| crystal | space group | system | functional | remark | result | experiment |
|---|---|---|---|---|---|---|
| cubic Ag2 Mn1 Si1 | Fm-3m | - | r2SCAN | doubtful: the cell is unstable against strain in DFT | elastic constant C11 89.84 GPa; elastic constant C12 106.5 GPa; elastic constant C44 47.54 GPa | - |
| cubic La2O3 | Ia-3 | - | r2SCAN | doubtful: it includes the strain energy of another functional's geometry | formation energy -3.76 eV/atom | La2O3 (P-3m1): formation enthalpy -1800 kJ/mol, or -3.7 eV/atom (298 K) |
| orthorhombic Cd2 Mg1 O4 Sn1 | Amm2 | - | PBE | - | lattice constant a 3.744 Å; lattice constant b 7.053 Å; lattice constant c 9.459 Å; density 5.742 g/cm³; mean distance to the nearest neighbour 2.074 Å | - |
| rhombohedral Bi1 Na1 S2 | R-3m | +1.5% biaxial strain in the (0001) plane | LDA | - | energy relative to the unstrained cell 3.145 meV/atom; mean in-plane stress, positive in tension 1.436 GPa | - |
| TaP | P-6m2 | - | PBE | without LO-TO splitting | highest zone-center phonon 358 cm-1 | TaP (non-centrosymmetric body-centred tetragonal (NbAs type), I41md): highest zone-centre phonon 410.9 cm⁻¹ (single crystal, 300 K, polarized micro-Raman) |
| orthorhombic Hf1 O6 Pb1 Sr1 Ti1 | Pmmm | - | PBEsol | - | lattice constant a 4.031 Å; lattice constant b 5.635 Å; lattice constant c 5.664 Å; density 7.965 g/cm³; mean distance to the nearest neighbour 2.140 Å; shortest distance from Ti to its first shell of neighbours 1.943 Å | - |
| monoclinic Bi2 Sb1 | C2/m | - | MACE-MPA-0 (machine-learned potential) | - | lowest optical phonon at the zone centre (negative if imaginary) 36.86 cm⁻¹ | - |
| cubic GeS | Fm-3m | - | HSE06 | doubtful: the gap is so narrow that the bands may be crossed or inverted | calculated band gap 0.09 eV | GeS (phase not stated): band gap 1.65 eV (direct) |